Relaxed structures from a DFT study of interstitial C in Bi2Te3 (R-3m)

They can include metastable forms and reference structures, such as a clean host or a free molecule. Learned potentials proposed many of the starting structures, and made any amorphous part.

A periodic cell (Bi20CTe30, charge +4), relaxed in r2SCAN+rVV10 with forces of up to 0.21 eV/Å left:
51
Lattice="-10.9873 3.8061 0 -2.1975 6.3435 -10.4599 -2.1975 -8.8809 -10.4599" pbc="T T T"
Bi -13.2 -0.022 -18.863
Bi -8.876 0.037 -18.836
Te -11.038 -1.275 -17.078
Te -6.707 -1.349 -17.09
Te -13.273 2.47 -17.116
Te -6.392 1.602 -14.434
Te -13.22 -2.485 -14.297
Te -8.866 -2.467 -14.295
Te -4.439 -2.438 -14.304
Te -10.993 1.316 -14.283
Te -13.101 5.042 -14.257
Bi -11.06 -3.816 -12.553
Bi -6.674 -3.724 -12.562
Bi -13.261 0.072 -12.618
Bi -10.939 3.802 -12.518
Bi -13.069 7.454 -12.513
Bi -9.085 -0.112 -12.417
Bi -4.308 -0.02 -12.433
Bi -6.622 3.986 -12.357
Te -8.83 -5.031 -10.469
Te -4.435 -5.046 -10.525
Te -11.084 -1.255 -10.517
Te -2.259 -1.277 -10.51
Te -6.631 -1.245 -10.468
Te -8.747 2.542 -10.453
Te -4.41 2.547 -10.457
Te -11.001 6.377 -10.517
Te -6.607 6.413 -10.467
Te -2.234 6.326 -10.448
Bi -2.323 -6.682 -8.46
Bi -8.889 -2.559 -8.42
Bi -4.594 -2.354 -8.442
Bi -6.592 1.3 -8.392
Bi -2.215 1.32 -8.448
Bi -4.452 5.009 -8.362
Bi -10.791 1.431 -8.339
Bi -8.743 5.117 -8.341
Te -2.228 -3.823 -6.815
Te -6.669 -3.795 -6.675
Te -2.241 3.763 -6.654
Te -10.996 3.86 -6.668
Te -8.792 -0.023 -6.636
Te -4.42 0.008 -6.646
Te -6.646 3.768 -6.616
C -2.807 -3.427 -4.851
Te -2.262 -1.581 -4.071
Te -6.566 -1.199 -3.777
Te -8.813 2.554 -3.824
Te -4.38 2.642 -3.813
Bi -6.59 1.342 -2.087
Bi -2.236 1.582 -1.936

A periodic cell (Bi20CTe30, charge +1, atomic moments summing to 0.7 μB), relaxed in r2SCAN+rVV10 with forces of up to 0.27 eV/Å left:
51
Lattice="-10.9873 3.8061 0 -2.1975 6.3435 -10.4599 -2.1975 -8.8809 -10.4599" pbc="T T T"
Bi -13.215 -0.027 -18.855
Bi -8.847 0.025 -18.873
Te -11.028 -1.288 -17.117
Te -6.654 -1.301 -17.119
Te -13.266 2.498 -17.117
C -4.445 2.612 -15.095
Te -6.313 1.525 -14.381
Te -13.432 5.274 -14.354
Te -13.212 -2.483 -14.298
Te -8.8 -2.451 -14.271
Te -4.426 -2.453 -14.263
Te -11.036 1.327 -14.289
Bi -11.034 -3.791 -12.565
Bi -11.073 3.875 -12.591
Bi -6.628 -3.788 -12.522
Bi -13.257 0.037 -12.54
Bi -8.987 -0.014 -12.493
Bi -4.406 0.017 -12.451
Bi -6.604 3.958 -12.482
Bi -13.208 7.676 -12.494
Te -2.219 -8.848 -10.47
Te -4.411 -5.086 -10.48
Te -8.833 -5.038 -10.457
Te -2.207 -1.273 -10.452
Te -10.993 -1.244 -10.547
Te -6.662 -1.238 -10.475
Te -8.816 2.574 -10.463
Te -11.006 6.34 -10.464
Te -4.412 2.568 -10.441
Te -6.608 6.405 -10.435
Bi -2.298 -6.511 -8.486
Bi -4.576 -2.472 -8.502
Bi -8.858 -2.545 -8.373
Bi -6.631 1.3 -8.379
Bi -2.241 1.272 -8.414
Bi -10.912 1.379 -8.385
Bi -4.45 5.042 -8.385
Bi -8.809 5.097 -8.423
Te -2.302 -3.859 -6.815
Te -4.444 -0.034 -6.662
Te -6.672 -3.803 -6.643
Te -8.815 -0.015 -6.624
Te -11.011 3.806 -6.639
Te -6.636 3.795 -6.632
Te -2.252 3.773 -6.646
Te -2.201 -1.404 -3.893
Te -6.606 -1.191 -3.795
Te -8.794 2.58 -3.826
Te -4.406 2.588 -3.82
Bi -6.626 1.319 -2.052
Bi -2.222 1.295 -2.136
